## SrNb<sub>3</sub>O<sub>6</sub> [R3m]
r2SCAN results
DOS near E<sub>F</sub> (about ±0.4 eV): 0.413 states/eV per atom

## InSn [C2/m], (010) facet, 8.2 Å slab
PBEsol results
work function Φ: 3.9 eV

## Fe<sub>4</sub>GeSi<sub>3</sub> [R3]
PET-OMat-S (machine-learned potential) results
volume: 11 Å^3/atom

## greenockite (CdS), neutral S monovacancy (V<sub>S</sub>), 36 atoms/cell
r2SCAN results
average displacement of first-nearest-neighbor atoms away from the defect site: -0.279 Å
maximum host-atom displacement: 0.630 Å

## Sn<sub>3</sub>PtS<sub>2</sub>Se<sub>6</sub>, freestanding sheet
PET-OMat-S (machine-learned potential) results
E<sub>mix</sub> (reference: Pt<sub>2</sub>SSe<sub>3</sub> and Sn<sub>2</sub>SSe<sub>3</sub> sheets of the same type): -15.69 meV atom⁻¹

## Ga5P3As2 [R3m], (11-20) surface, 5.9 Å film
PBEsol results
average nearest-neighbor distance: 2.368 Å
vertical distance between the film's topmost and bottommost nuclei: 4.533 Å
minimum distance between any two atoms: 2.319 Å

## Nb4AsP3 [C2]
r2SCAN results
lattice parameter a: 4.764 Å
unit-cell parameter b: 11.52 Å
unit-cell parameter c: 4.764 Å
∠(a, c) of the conventional cell: 90.40 °

## FeCo2 [P-3m1]
PET-OMat-S (machine-learned potential) results
volume: 11 Å^3/atom

## strontiofluorite (SrF<sub>2</sub>), (111) facet, 10.2 Å slab
PET-MAD-S 1.6 (machine-learned potential) results
E<sub>surf</sub>: 0.4 J/m²
measured: surface energy = 0.356 J/m² (single crystal, (111) face, cleavage)

## spinel MgGa2O4 [Fd-3m], neutral Ga vacancy, 28-atom cell
PBE results
computed widest band gap in the vicinity of the Fermi level: 2.527 eV
computed occupied-unoccupied gap: 0.000 eV

## InGaNSb [P3m1], Sn incorporated on the Ga sublattice (Sn<sub>Ga</sub>), 25% Sn-doped
WC results
DOS near E<sub>F</sub> (about ±0.4 eV): 0.257 states/eV per atom

## MgCd3Zn2O6 [P3m1], neutral Cd-on-Mg antisite, 48-atom cell, from the pure elements
r2SCAN results
defect formation enthalpy ΔH<sub>f</sub>: 3.3 eV

## Ta<sub>4</sub>NbVC<sub>2</sub>N<sub>4</sub> [P3m1]
PBE results
computed bandgap: 0.0 eV

## CaMnSi [P4/nmm], (100) facet, 7.9 Å slab
PBE results
work function Φ: 3.3 eV

## MoNbSe<sub>4</sub> [P-6m2], neutral antisite Mo on the Nb sublattice (Mo<sub>Nb</sub>), pure-element reservoirs, 24-atom supercell
rev-vdW-DF2 results
defect formation enthalpy ΔH<sub>f</sub>: 0.5 eV

## chalcopyrite ZnSiAs<sub>2</sub>
PBEsol results
lattice parameter a: 5.595 Å
unit-cell parameter c: 10.93 Å
measured: a = 5.606, c = 10.886 Å (experimental value quoted from earlier work)

## rhombohedral WS<sub>2</sub>, freestanding sheet, 2-layer stack
LDA results
remark: doubtful
IP: 5.4 eV
measured: WS2 (R3m): ionisation energy = 5.74 eV (film, 1 layer)

## Pt<sub>2</sub>S<sub>2</sub>SeTe [P3m1], Ga incorporated on the Pt sublattice (Ga<sub>Pt</sub>) (next to 3 S and 3 Te), 12.5% Ga-doped
LDA results
remark: doubtful: the average over energy may be far from the value at the Fermi level itself, and can even change the other way
DOS near E<sub>F</sub> (about ±0.4 eV): 0.282 states/eV per atom

## Ta2GeTe [Imm2], (010) surface, 5.4 Å film
PBE results
DOS near E<sub>F</sub> (about ±0.2 eV): 0.713 states/eV per atom

## Bi<sub>4</sub>Se<sub>3</sub>S<sub>3</sub> [P2/m]
PBE+D3(BJ) results
volume: 27 Å^3/atom

## In<sub>2</sub>AlSb<sub>3</sub> [I-4m2], Ge incorporated on the In sublattice (Ge<sub>In</sub>), 10% Ge-doped
r2SCAN results
lattice parameter a: 4.533 Å
unit-cell parameter c: 19.32 Å
⟨d<sub>NN</sub>⟩ (dopant site, 4-fold coordination): 2.738 Å
ΔV<sub>atom</sub>/V<sub>atom</sub>: -0.326 %

## HfTiGe<sub>2</sub>Si<sub>2</sub> [C2], (100) facet, 8.7 Å slab
LDA results
work function Φ: 4.2 eV

## lithium niobate-type MgTiO<sub>3</sub>
MACE-MPA-0 (machine-learned potential) results
shear modulus (VRH average): 75.70 GPa
Hill Young's modulus E<sub>H</sub>: 195.3 GPa
C<sub>11</sub>: 296.7 GPa
C<sub>12</sub>: 116.6 GPa
C<sub>13</sub>: 83.86 GPa
C<sub>33</sub>: 245.8 GPa

## PbSb2O6-type SrSb<sub>2</sub>O<sub>6</sub> [P-31m], (10-11) facet, 7.0 Å slab
LDA results
IP: 6.9 eV